DFT results

With optPBE-vdW, we obtain for Co2ZrP2 (space group I4/mmm) a mean atomic volume of 13.0 Å3/atom.
With GFN1-xTB (tight binding), we obtain for TiV5C4 (space group P4/m) an elastic stiffness coefficient c44 of 63.41 GPa, a polycrystalline Poisson's ratio ν (Hill average) of 0.342, a longitudinal wave velocity of the polycrystalline aggregate of 6.357 km/s, a polycrystalline shear wave velocity of 3.116 km/s and an elastic Debye temperature θD of 495.9 K.
Calculations on Sn2Al4FeSc2 (space group I4/mmm) with HSE06 yield a ΔEf of -0.35 eV atom⁻¹.
With HSE06+D3(BJ), we obtain for C34H28N4 (space group C2/m) (at a pressure of 6 GPa) a mean atomic volume of 7.6 Å3/atom. Experiment gives C34H28N4 (C2/m) at ambient pressure a volume of 10.25 Å³/atom (296 K, diffraction).
Calculations on NbCo2Ge2 (space group P4/mbm) with PBEsol yield a lowest optical-branch frequency at the BZ center (negative for an imaginary mode) of 78.04 cm^-1.
Calculations on VO2 (space group Cmcm) (+2.25% biaxial strain in the (001) plane) with PET-OMat-S (machine-learned potential) yield a strain-induced change in total energy of 7.924 meV/atom and an average in-plane normal stress (+ tensile, − compressive) of 4.507 GPa.
Calculations on CaPb4Te5 (space group R-3m) with SevenNet-l3i5 (machine-learned potential) yield a shear modulus (VRH average) of 20.08 GPa, a Young's modulus (Voigt–Reuss–Hill average) of 50.80 GPa, an elastic stiffness coefficient c11 of 61.99 GPa, an elastic stiffness coefficient c12 of 18.91 GPa, an elastic stiffness coefficient c13 of 27.69 GPa and an elastic stiffness coefficient c33 of 51.82 GPa.
Calculations on AlMnB (space group C2/m) ((001) biaxial strain, ε∥ = +3.6%, ε⊥ = 0) with AM05 yield an average DOS within approximately ±0.2 eV of the Fermi level of 0.303 states/eV per atom.